Al2BN3 in P63mc, at 12 GPa by DFT (r2SCAN) -> relative volume variation -4.491 %
MnCoPtPd in Pmm2, -0.5% uniaxial strain along [100] by DFT-PBE -> average volume per atom 13.9 A^3/atom
rock salt lanthanum phosphide, +3% biaxial strain in the (001) plane by DFT-PBEsol -> crystallographic density D_x 5.015 g cm⁻³, average nearest-neighbor distance ⟨d_NN⟩ 2.964 Å, smallest first-neighbour distance of lanthanum 2.964 Å, distance from La to its farthest first-shell neighbor 3.080 Å, ε_⊥ (normal to the (001) plane) -0.867 % [experimental value: unstrained LaP (cubic, Fm-3m): density = 5.18 g/cm³]
CoCu in P-6m2 by MEAM (force field) -> bulk modulus 197 GPa
AgMg in R-3m by MACE-MPA-0 (machine-learned potential) -> isotropic shear modulus μ (Hill approximation) 21.98 GPa, VRH-averaged elastic modulus E 58.34 GPa, second-order elastic constant C11 93.11 GPa, second-order elastic constant C12 39.42 GPa, second-order elastic constant C13 33.42 GPa, second-order elastic constant C33 108.7 GPa
Si3C in P3m1, +2.4% biaxial strain in the (0001) plane, other dimensions held by DFT-PBEsol -> near-Fermi-level density of states (DOS, window half-width ≈ 0.4 eV) 0.187 states/eV per atom, strain-induced change in total energy 10.28 meV per atom, average in-plane stress (tensile positive) 5.187 GPa
C14 HfAl2, +2% biaxial strain in the (0001) plane by DFT-PBEsol (remark: doubtful: the average over energy may be far from the value at the Fermi level itself, and can even change the other way) -> near-Fermi-level density of states (DOS, window half-width ≈ 0.4 eV) 0.394 states/eV per atom
Ca2BiCl in P3m1 by DFT-PBEsol -> average volume per atom 34.2 A^3/atom
β-gallium nitride, -0.75% biaxial strain in the (001) plane by DFT (LDA) -> computed band gap 1.58 eV [experimental value: unstrained GaN (cubic, F-43m): band gap = 3.23 eV (300 K)]
Rb2AgSbCl6 in Fm-3m by DFT (LDA) -> reciprocal of the direction-averaged inverse hole effective mass 0.314 m₀
NbMoV2S8 in Pmmm by WC -> near-Fermi-level density of states (DOS, window half-width ≈ 0.4 eV) 0.735 states/eV per atom, spin polarisation near the Fermi level 5.41 %
HfZrC2 in R-3m, -3.6% uniaxial strain along [1-100] by DFT-PBE -> near-Fermi-level density of states (DOS, window half-width ≈ 0.2 eV) 0.145 states/eV per atom, strain-induced change in total energy 22.04 meV per atom, uniaxial normal stress (compression negative) -15.15 GPa
L21 LaAg2In, +1.5% biaxial strain in the (110) plane by DFT-PBEsol -> near-Fermi-level density of states (DOS, window half-width ≈ 0.2 eV) 0.421 states/eV per atom, mean Fermi velocity ⟨v_F⟩ 5.958 10⁵ m/s, strain-induced change in total energy 3.600 meV per atom, average in-plane stress (tensile positive) 1.607 GPa
RhCo in R-3m, +1.5% biaxial strain in the (0001) plane by DFT-PBE -> lattice parameter a 2.680 Å, c 12.61 Å, crystallographic density D_x 10.27 g cm⁻³, average nearest-neighbor distance ⟨d_NN⟩ 2.611 Å, smallest first-neighbour distance of rhodium 2.611 Å, distance from Rh to its farthest first-shell neighbor 2.680 Å
LiAlNb2O6 in Pmm2 by MACE-MPA-0 (machine-learned potential) -> ΔH_f -2.51 eV atom⁻¹
MnCoAl2 in P4/mmm, -1.2% biaxial strain in the (110) plane by DFT-PBEsol -> net magnetic moment μ 0.37 μB/atom
HfSi3C4 in P3m1, at 20 GPa by PET-OMAD-S (machine-learned potential) -> average volume per atom 10.6 A^3/atom
In2AlSb3 in I-4m2, +1% biaxial strain in the (001) plane, other dimensions held by DFT (r2SCAN) -> strain-induced change in total energy 2.173 meV per atom, average in-plane stress (tensile positive) 1.029 GPa
In2BP2As in P3m1 by PBEsol+D3(BJ) (remark: doubtful: it includes the strain energy of another functional's geometry) -> ΔH_f 0.20 eV atom⁻¹
ordered SrZr0.5Ti0.5O3 in Fm-3m, +1% uniaxial strain along [111] by DFT-PBEsol -> lattice parameter a 8.029 Å, crystallographic density D_x 5.266 g cm⁻³, average nearest-neighbor distance ⟨d_NN⟩ 2.136 Å, smallest first-neighbour distance of zirconium 2.066 Å, distance from Zr to its farthest first-shell neighbor 2.066 Å, average transverse strain -0.290 %
HfZrTi2Si4 in Pm, -1.5% uniaxial strain along [010] by DFT-PBEsol -> average volume per atom 15.8 A^3/atom
Sc2BN3 in P-3m1 by DFT-PBEsol -> crystallographic density D_x 4.301 g cm⁻³, average nearest-neighbor distance ⟨d_NN⟩ 2.065 Å, lattice parameter a 2.991 Å, c 7.112 Å, ⟨d⟩ from the B site to its 6 NNs 1.965 Å
Ba2TiSnO6 in P4/mmm, +2% uniaxial strain along [001], other dimensions held by hybrid DFT (HSE06) -> computed lowest direct bandgap 4.160 eV
rhombohedral perovskite potassium niobate by PET-MAD-S 1.6 (machine-learned potential) -> lowest zone-center optical phonon frequency (negative if imaginary) 186.9 cm⁻¹
RuIr3O8 in R-3 by AM05 (remark: doubtful: the average over energy may be far from the value at the Fermi level itself, and can even change the other way) -> near-Fermi-level density of states (DOS, window half-width ≈ 0.4 eV) 0.578 states/eV per atom
W2MoSi6 in C222 by DFT-PBE (remark: without LO-TO splitting) -> maximum zone-center phonon frequency (no LO-TO splitting) 412 cm⁻¹
silver (Ag) by DFT (r2SCAN) -> Poisson's ratio (Voigt–Reuss–Hill average) 0.368, longitudinal sound speed in the polycrystalline material 3.747 km/s, transverse sound velocity v_t of the polycrystalline aggregate 1.714 km/s, θ_D from elastic constants 222.3 K [experimental value: Poisson's ratio = 0.37 (polycrystal, 295 K), longitudinal speed of sound = 3.6 km/s (isotropic), transverse speed of sound = 1.59 km/s (from measured elastic properties), Debye temperature = 215 K (fcc, 298 K)]
ordered Ga0.25In0.75As in R3m by MACE-MPA-0 (machine-learned potential) -> ΔH_f -0.25 eV atom⁻¹
Ba2ZrTiO6 in P4/mmm, started as P4/mmm by DFT (r2SCAN) (remark: doubtful: it includes the strain energy of another functional's geometry) -> ΔH_f -3.51 eV atom⁻¹
ordered Ge0.2Si0.8C in I-4m2, -2.4% uniaxial strain along [110] by r2SCAN+D3(BJ) -> CBM effective mass 0.30 m₀
NbVO5 in Cm, +1.6% biaxial strain in the (001) plane, other dimensions held by DFT-PBEsol -> average nearest-neighbor distance ⟨d_NN⟩ 1.780 Å, smallest first-neighbour distance of niobium 1.788 Å, distance from Nb to its farthest first-shell neighbor 2.194 Å
SnSiO4 in C2/m, -1% biaxial strain in the (100) plane by DFT (LDA) -> computed band gap 2.53 eV